DFT results

Hf2Ti3Pt in R-3m was studied in DFT-HSE06, where its formation energy per atom equals -0.48 eV per atom.
Sr₂ZrAlO₆ in Fm3̄m, no. 225 was studied in SCAN, where its volume per atom equals 12.4 Å3/atom.
Hf₂GaBi₃ in P4̄m2, no. 115 was studied in MS-B86bl, where its volume per atom equals 23.8 Å3/atom.
HfRuRh₂B in P4/mmm, no. 123 was studied in DFT-r2SCAN, where its electrical resistivity at 300 K equals 37.9 micro-ohm cm.
Within DFT-PBEsol, LiZrRhPb in F-43m is found to have a Hill shear modulus of 58.86 GPa, a Hill Young's modulus E_H of 152.9 GPa, a C11 of 178.7 GPa, a C12 of 101.2 GPa and a C44 of 77.85 GPa.
Within MACE-MPA-0 (machine-learned potential), V3Co4Zn in R-3m is found to have a Hill shear modulus of 37.44 GPa, a Hill Young's modulus E_H of 104.8 GPa, a C11 of 273.7 GPa, a C12 of 143.3 GPa, a C13 of 118.8 GPa and a C33 of 258.6 GPa.
Ti₅GaAl₄ in P4/mmm, no. 123 was studied in PET-MAD-S 1.6 (machine-learned potential) (remark: without LO-TO splitting), where its maximum zone-center phonon frequency (no LO-TO splitting) equals 332 cm^-1.
Within MACE-MPA-0 (machine-learned potential), Ba₂SrZrAl₂O₉ in P3̄m1, no. 164 is found to have a C44 of 65.58 GPa, a max. Γ phonon freq. (computed cell) of 677.5 cm^-1, an energy of mixing ΔE_mix (reference states: Sr₃ZrAl₂O₉ and Ba₃ZrAl₂O₉, both in space group P3̄m1) of 1.946 meV atom⁻¹, a Hill-averaged Poisson ratio of 0.293, a polycrystalline longitudinal sound velocity of 6.468 km s⁻¹ and a transverse elastic wave velocity in the polycrystal of 3.502 km s⁻¹.
Within DFT-r2SCAN, LaAgO in P4/nmm, no. 129 is found to have a lattice parameter a of 4.039 Å, a c of 7.869 Å, a D_calc of 6.798 g cm⁻³, an average nearest-neighbour interatomic distance of 2.589 Å and a mean interatomic distance between lanthanum and its 4 nearest neighbouring atoms of 2.366 Å.
La₅YO₉ in P31m, no. 157 was studied in DFT-HSE06, where its volume per atom equals 15.8 Å3/atom.
LaIr₂B₂N in I4/mmm, no. 139 was studied in r²SCAN+rVV10+SOC, where its computed E_gap equals 0.00 eV.
Within GW (G₀W₀@r²SCAN), As₄Se₃Te₃ in Cm, no. 8 (-2% (100) biaxial strain) is found to have a computed lowest direct bandgap of 0.803 eV.
antifluorite K2O in Fm-3m was studied in DFT-r2SCAN, where its volume per atom equals 21.6 Å3/atom. In the lab, it shows a volume of 22.22 Å³/atom (diffraction).
Within DFT-r2SCAN, AgP₂ in P2₁/c, no. 14 is found to have a softest optical mode frequency at q = 0 (negative if unstable) of 53.09 cm^-1, a Tr(κ_L)/3 at 300 K of 1.273 W m⁻¹ K⁻¹ and an isotropic average of the lattice thermal conductivity tensor at 300 K in the absence of isotopic disorder of 1.274 W m⁻¹ K⁻¹. As measured, it has a thermal conductivity of 1.2 W/(m K) (polycrystal, 295 K, less the electrons' part, lattice part of the measured thermal conductivity).
Na₅CuO₂Te in P4/mmm, no. 123 was studied in DFT-r2SCAN, where its volume per atom equals 20.3 Å3/atom.
ZrAuAl in P6̄m2, no. 187 was studied in DFT-PBEsol, where its mean ρ_0 × λ over crystal directions equals 13.77 10⁻¹⁶ Ω m², its resistivity–mean free path product in the basal plane equals 16.66 10⁻¹⁶ Ω m², its bulk resistivity × MFP, c direction equals 10.22 10⁻¹⁶ Ω m², its Hill-averaged Poisson ratio equals 0.284, its polycrystalline longitudinal sound velocity equals 4.883 km s⁻¹ and its transverse elastic wave velocity in the polycrystal equals 2.681 km s⁻¹.
Within DFT-PBEsol, MoRuAu in I4mm, no. 107 is found to have a volume per atom of 15.4 Å3/atom.
MgCdZn₂Se₄ in P3m1, no. 156 was studied in DFT-HSE06, where its computed E_gap equals 2.05 eV.
Ca₂BiBr in R3̄m, no. 166 (+2% axial strain along [0001] at fixed cross-section) was studied in DFT (LDA), where its E(ε) − E(0) equals 1.509 meV atom⁻¹ and its σ_uniaxial (tensile > 0) equals 0.787 GPa.
Ba3GeO5 in P-43m was studied in DFT-r2SCAN, where its formation energy per atom equals -2.67 eV per atom.
Cd₅S₄Se in R3m, no. 160 (external pressure of 8 GPa) was studied in Stillinger-Weber (force field), where its softest optical mode frequency at q = 0 (negative if unstable) equals 51.75 cm^-1.
NbGe₂ in I4/mmm, no. 139 was studied in DFT-PBEsol, where its Debye characteristic temperature from elastic data equals 505.6 K.
SrGaInS₄ in P4/nbm, no. 125 was studied in DFT-PBEsol, where its static relative permittivity equals 11.8.
Within rVV10, V₃MoSe₂Te₆ in P3m1, no. 156 (at the lattice parameters of W₃MoSe₂Te₆) is found to have a total magnetic moment per atom of 0.24 μB/atom.
FeIn2 in Fmmm was studied in DFT-r2SCAN (remark: not the ground state), where its polycrystalline longitudinal sound velocity equals 3.436 km s⁻¹, its transverse elastic wave velocity in the polycrystal equals 1.779 km s⁻¹ and its Debye characteristic temperature from elastic data equals 219.2 K.
Ba2LaTaSe6 in R-3 was studied in GAM, where its formation energy per atom equals -1.16 eV per atom.
Within DFT-HSE06, hexagonal InFeO₃ (external pressure of 12 GPa) (remark: not the ground state) is found to have a volume per atom of 11.2 Å3/atom. Experiment gives InFeO3 (P63/mmc) at ambient pressure a volume of 11.67 Å³/atom (296 K, diffraction).
CsKCa₂As₂ in P4mm, no. 99 was studied in DD-r²SCANH, where its computed E_gap equals 2.37 eV.
Within DFT-PBEsol, ZnHg₃SSeTe₂ in Cm, no. 8 is found to have a bulk modulus of 50 GPa.
HgInPSe in R3m, no. 160 was studied in DFT-PBEsol, where its formation energy per atom equals -0.22 eV per atom.
IrRhZnSn in F4̄3m, no. 216 was studied in DFT-PBEsol, where its N(E) within ~0.2 eV of E_F equals 0.546 states/eV per atom, its average electron speed at the Fermi level equals 3.984 10⁵ m/s, its ħω_p (directional average) equals 5.034 eV and its mean ρ_0 × λ over crystal directions equals 13.73 10⁻¹⁶ Ω m².
Within WC, YScAl₂N₄ in P2/m, no. 10 (+3.6% (001) biaxial strain) is found to have a computed lowest direct bandgap of 0.761 eV.